Calculations on Mg4ZnSe5 (I-4m2) with DFT-PBEsol (remark: without LO-TO splitting) yield a highest zone-center phonon of 334 cm⁻¹. With DFT-r2SCAN, we obtain for B5N3As2 (Imm2) (remark: without LO-TO splitting) a highest zone-center phonon of 1053 cm⁻¹. With AM05, we obtain for SbSO (I4/mmm) (+1% uniaxial strain along [110]) (remark: without LO-TO splitting) a highest zone-center phonon of 504 cm⁻¹. Calculations on NbV3Ni8 (Immm) (+1% (001) biaxial strain) with DFT-PBEsol (remark: without LO-TO splitting) yield a highest zone-center phonon of 285 cm⁻¹. Calculations on Ga5N3As2 (R3m) with DFT-r2SCAN (remark: without LO-TO splitting) yield a highest zone-center phonon of 645 cm⁻¹. With DFT-PBEsol, we obtain for Cu3Ag (I4/mmm) (remark: without LO-TO splitting) a highest zone-center phonon of 232 cm⁻¹. Calculations on CaRuPdIn (F-43m) with PET-OMat-S (machine-learned potential) (remark: without LO-TO splitting) yield a highest zone-center phonon of 216 cm⁻¹. Calculations on HfPdGa (P-6m2) with DFT-r2SCAN (remark: without LO-TO splitting) yield a highest zone-center phonon of 228 cm⁻¹. With rVV10, we obtain for TeAsI (P63mc) (remark: without LO-TO splitting) a highest zone-center phonon of 206 cm⁻¹. Calculations on Mn2RhGe (P4/mmm) with DFT-r2SCAN (remark: without LO-TO splitting) yield a highest zone-center phonon of 268 cm⁻¹. Calculations on SeOF2 (P1) (at 2 GPa) with DFT (LDA) (remark: without LO-TO splitting) yield a highest zone-center phonon of 841 cm⁻¹. With DFT-r2SCAN, we obtain for chalcopyrite AgGaSe2 (under uniaxial strain of +1.6% in the [110] direction) (remark: without LO-TO splitting) a highest zone-center phonon of 241 cm⁻¹. As measured, unstrained AgGaSe2 (I-42d) has a highest zone-centre phonon of 254.8 cm⁻¹ (Raman scattering).